Computed values

Q: What does PBEsol give for MgPb₂SnS₄ (C2/m)?
A: The average volume per atom is 23 Å³ per atom.

Task: estimate the PET-MAD-S 1.6 (machine-learned potential) result for Sr₂CdSb₂ (Cmc2₁) (+0.5% [001] uniaxial strain).
Answer: average volume per atom 34 Å³ per atom

Task: estimate the r2SCAN result for BaFCl (P4/nmm).
Answer: average volume per atom 23 Å³ per atom
Measurements on it find a volume of 23.56 Å³/atom (diffraction).

Q: What does r²SCAN+SOC give for Ir2Hg5 (C2/m)?
A: The average volume per atom is 22 Å³ per atom.